Computed values

Formula & Space group & Functional & Volume per atom [Å3/atom] & lab value \\
\hline
Cm$_3$TaO$_7$ & Ama2 & r2SCAN & 14.4 & - \\
NaIn3Se3 & Pnnm & r2SCAN+rVV10 & 26.7 & - \\
Ba7PbO8 & R3m & r2SCAN & 21.0 & - \\
MnCu3 & Pm-3m & r2SCAN & 12.4 & - \\
Sr$_2$ThIr$_8$PbGe$_6$Si$_2$ & P4/mmm & PBEsol & 18.1 & - \\
Ca$_2$HfTiO$_6$ & R3 & r2SCAN & 12.8 & - \\
NdOBr & P4/nmm & r2SCAN+rVV10 & 20.4 & volume = 20.49 Å³/atom (diffraction) \\
Sn$_3$GeS$_8$ & R-3m & r2SCAN+rVV10 & 22.5 & - \\
Tl$_3$Hg$_2$Nb$_3$O$_{14}$ & R-3m & r2SCAN & 13.3 & - \\
MnFe$_3$BAs$_2$ & P4$_2$/m & r2SCAN & 12.5 & - \\
BaLaPd$_4$GeSi$_3$ & P4/nmm & PBEsol & 19.3 & - \\
Li$_2$SnF$_6$ & P-31m & r2SCAN+rVV10 & 11.9 & - \\
Tb$_3$Co$_2$Ge$_3$ & Cmcm & r2SCAN & 19.2 & - \\
CsRu4Ge3 & P4/mmm & r2SCAN+rVV10 & 21.7 & - \\
NaCa$_{13}$Cm(O$_2$)$_{15}$ & I4 & r2SCAN & 12.3 & - \\
InBO$_3$ & P-62c & r2SCAN & 10.8 & InBO3 (R-3c): volume = 10.36 Å³/atom (296 K, diffraction) \\
AgSbO$_3$ & Cmce & SCAN & 14.1 & AgSbO3 (Fd-3m): volume = 13.44 Å³/atom (298 K, diffraction) \\
LiV$_7$(NH$_3$)Se$_{14}$ & P1 & r2SCAN+rVV10 & 24.0 & - \\
MgMn$_2$GaSiTe$_6$ & P31c & r2SCAN & 27.9 & - \\
Sr$_2$FeScO$_5$ & Pmc2$_1$ & r2SCAN+U & 14.5 & - \\
NaAg2O4 & I41/a & r2SCAN & 13.4 & - \\
V$_3$Ni$_9$Cu$_4$ & P2$_1$/m & r2SCAN & 11.0 & - \\
HgCd$_3$ & P-3m1 & r2SCAN+rVV10 & 21.8 & - \\
W$_5$O$_{12}$F$_6$ & P1 & r2SCAN+rVV10 & 13.9 & - \\